DFT results

Ag2CdZn3Ga2S8 in P1 (at 4 GPa) was studied in HSE, where its calculated E_gap equals 2.85 eV.
Within DFT-LDA, C8H4N2S2 in P21/c (at 2 GPa) is found to have a hole effective mass (harmonic mean over directions) of 2.076 m_e.
As measured, TiS (R-3m) at ambient pressure has a volume of 14.86 Å³/atom (diffraction). Within GGA-PBEsol, hexagonal TiS in P6̄m2, hexagonal (at 4 GPa) is found to have a volume of 14.0 Å3/atom.
Within HSE12s, GdC2 in C2/c is found to have a total magnetic moment per atom of 2.35 μ_B/atom.
In the lab, In2Te3 (F-43m) shows a formation enthalpy of -47.4 kcal/mol (298 K, combustion calorimetry). trigonal In₂Te₃ in P3m1, trigonal was studied in r²SCAN+D3(BJ), where its formation energy per atom equals -0.16 eV atom⁻¹.
Within r²SCAN+rVV10, C28H24N2O4S4 in P-1 (at 1 GPa) is found to have a calculated E_gap of 1.07 eV.
Within BEEF-vdW, rhombohedral ZnNiO₂ in R3m, rhombohedral (spins parallel) is found to have a near-Fermi-level density of states (DOS, window half-width ≈ 0.4 eV) of 0.492 states/eV per atom, a near-EF spin polarization of -88.82 % and a largest local spin magnetic moment μ_spin of 1.526 μB.
Within GGA-PBEsol, orthorhombic In₂TeSe in Ima2, orthorhombic is found to have a formation energy per atom of -0.32 eV atom⁻¹.